Simulation summary

formula, symmetry, theory, result, measured
rocksalt SrO, -, DFT (LDA), shear modulus (Hill average) 63.73 GPa; Young's modulus (Hill average) 158.7 GPa; elastic constant C11 207.8 GPa; elastic constant C12 51.81 GPa; elastic constant C44 55.65 GPa, "shear modulus 58.7 GPa, Young's modulus 146.9 GPa (240 K, Hill average of single-crystal elastic constants), C11 160.1 GPa (rock salt, single crystal), C12 45 GPa, C44 56 GPa (NaCl type, single crystal, 298 K, adiabatic)"
Mg2BeCd3S6, P3m1, PET-OMat-S (machine-learned potential), shear modulus (Hill average) 15.69 GPa; Young's modulus (Hill average) 43.07 GPa; elastic constant C11 72.92 GPa; elastic constant C12 48.57 GPa; elastic constant C13 39.76 GPa; elastic constant C33 107.8 GPa, -
rock-salt GaP, Fm-3m, GFN1-xTB (tight binding), shear modulus (Hill average) 35.42 GPa; Young's modulus (Hill average) 92.66 GPa; elastic constant C11 140.3 GPa; elastic constant C12 50.64 GPa; elastic constant C44 30.24 GPa; Poisson's ratio (Hill average) 0.308, "GaP (F-43m): shear modulus 56.5 GPa, Young's modulus 142 GPa, Poisson's ratio 0.244 (isotropic average of measured elastic constants)"
rhombohedral TiTa2VC4, "R3m, No. 160", PET-OMAD-S (machine-learned potential), shear modulus (Hill average) 172.9 GPa; Young's modulus (Hill average) 431.4 GPa; elastic constant C11 508.4 GPa; elastic constant C12 158.4 GPa; elastic constant C13 192.2 GPa; elastic constant C33 462.4 GPa, -
tetragonal Ca2Pd3AgIn4, "P-4m2, No. 115", MACE-MPA-0 (machine-learned potential), shear modulus (Hill average) 6.55 GPa; Young's modulus (Hill average) 18.89 GPa; elastic constant C11 54.03 GPa; elastic constant C12 52.06 GPa; elastic constant C13 60.33 GPa; elastic constant C33 84.87 GPa, -
trigonal CuAuInSn2, "P3m1, No. 156", PET-OMat-S (machine-learned potential), shear modulus (Hill average) 6.26 GPa; Young's modulus (Hill average) 17.97 GPa; elastic constant C11 52.07 GPa; elastic constant C12 41.10 GPa; elastic constant C13 42.51 GPa; elastic constant C33 52.31 GPa, -
hexagonal SrCu, "P6_3/mmc, No. 194", PET-OMAD-S (machine-learned potential), shear modulus (Hill average) 12.57 GPa; Young's modulus (Hill average) 32.16 GPa; elastic constant C11 50.47 GPa; elastic constant C12 18.56 GPa; elastic constant C13 8.97 GPa; elastic constant C33 45.77 GPa, -
trigonal ordered Sr0.25Ca0.75Au, "P3m1, No. 156", PET-OMat-S (machine-learned potential), shear modulus (Hill average) 5.50 GPa; Young's modulus (Hill average) 15.52 GPa; elastic constant C11 57.26 GPa; elastic constant C12 47.06 GPa; elastic constant C13 17.07 GPa; elastic constant C33 25.96 GPa, -
trigonal ordered Hg0.25Zn0.75Se0.75Te0.25, "P3m1, No. 156", DFT-PBEsol, shear modulus (Hill average) 20.55 GPa; Young's modulus (Hill average) 54.84 GPa; elastic constant C11 80.69 GPa; elastic constant C12 41.58 GPa; elastic constant C13 36.15 GPa; elastic constant C33 110.0 GPa, -
trigonal ordered Sr0.5Ca0.5O, "P-3m1, No. 164", rigid-ion Morse (force field), shear modulus (Hill average) 46.19 GPa; Young's modulus (Hill average) 118.5 GPa; elastic constant C11 139.2 GPa; elastic constant C12 65.84 GPa; elastic constant C13 46.20 GPa; elastic constant C33 232.0 GPa, -
trigonal Sc6Sn2O, "P-3m1, No. 164", SevenNet-0 (machine-learned potential), shear modulus (Hill average) 11.92 GPa; Young's modulus (Hill average) 34.23 GPa; elastic constant C11 110.3 GPa; elastic constant C12 89.34 GPa; elastic constant C13 70.77 GPa; elastic constant C33 121.4 GPa, -
NbV4Au5, P4/mmm, PET-OMat-S (machine-learned potential), shear modulus (Hill average) 41.23 GPa; Young's modulus (Hill average) 113.0 GPa; elastic constant C11 174.1 GPa; elastic constant C12 106.7 GPa; elastic constant C13 154.5 GPa; elastic constant C33 213.3 GPa, -